Simulation summary

1. LuFe₂O₄ [R3̄m], spin-polarized, FM: DFT (PBEsol) net magnetization 1.29 μ_B/atom [experimental value: LuFe2O4 (R-3m): net moment = 0.414 μB/atom (a saturated moment, from the magnetisation)]
2. pyrophanite (MnTiO3) [R-3]: rSCAN net magnetization 0.00 μ_B/atom
3. CeTi₂Ga₂Sb [P4mm], at a pressure of 2 GPa: DFT-LDA net magnetization 0.12 μ_B/atom
4. Sr2ZrRuO6 [C2/m]: DFT (PBE) net magnetization 0.20 μ_B/atom
5. MnSiN2 [Pna21]: DFT-LDA net magnetization 0.00 μ_B/atom
6. EuBi₂Al₂O₇ [R32]: PBE+U net magnetization 0.58 μ_B/atom
7. LiNi3O2F6 [P21/c]: PBE+U net magnetization 0.58 μ_B/atom
8. Sr₃FeCoO₆ [R3̄c]: r2SCAN meta-GGA net magnetization 0.45 μ_B/atom
9. TiCo₂ [P6₃/mmc]: r2SCAN meta-GGA (remark: doubtful) net magnetization 0.53 μ_B/atom
10. K₂Ni₄O₇ [P3̄1m]: PBE+U net magnetization 0.00 μ_B/atom
11. FeCoPt₂ [Fm3̄m]: DFT (PBE) (remark: not the ground state) net magnetization 1.40 μ_B/atom
12. TiPtTe4 [P2/m]: vdW-DF2 net magnetization 0.04 μ_B/atom
13. Fe7Co [Cmmm]: PW91 net magnetization 2.19 μ_B/atom
14. CoAu2Cu [C2/m], -1% biaxial strain in the (100) plane: revPBE net magnetization 0.43 μ_B/atom
15. Bi₂RuFeO₆ [R3], (0001) biaxial strain, ε = +1%: HSE06 hybrid DFT (remark: doubtful) net magnetization 0.40 μ_B/atom
16. Mg₁₄CuCoO₁₆ [P4/mmm], (001) biaxial strain, ε = -1.5%: DFT (PBEsol) (remark: doubtful: a reported test of magnetic order or of stability may not show what is said of it) net magnetization 0.10 μ_B/atom
17. EuTe [Fm3̄m]: SCAN net magnetization 3.50 μ_B/atom
18. CaRuO₂Se [P4/mmm], at a pressure of 10 GPa: r2SCAN meta-GGA (remark: doubtful) net magnetization 0.18 μ_B/atom
19. RbFeCl₃ [P6₃/mmc], (0001) biaxial strain, ε = -2%: DFT-LDA net magnetization 0.80 μ_B/atom
20. Hf₂NbCr₂C₅ [R3m], magnetic moments reversed on every other (101̄0) plane: DFT (PBEsol) net magnetization 0.00 μ_B/atom
21. VSe [Fm3̄m], NaCl-type starting structure: SCAN (remark: not the ground state) net magnetization 1.50 μ_B/atom
22. Mn3Pt20P6 [Fm-3m]: DFT (PBE) net magnetization 0.49 μ_B/atom
23. Mn₂Fe₂PdNi₁₁ [Amm2], (100) biaxial strain, ε = -1%: DFT (PBEsol) net magnetization 1.20 μ_B/atom
24. CrTiHfN₃ [P3m1]: DFT (PBE) net magnetization 0.33 μ_B/atom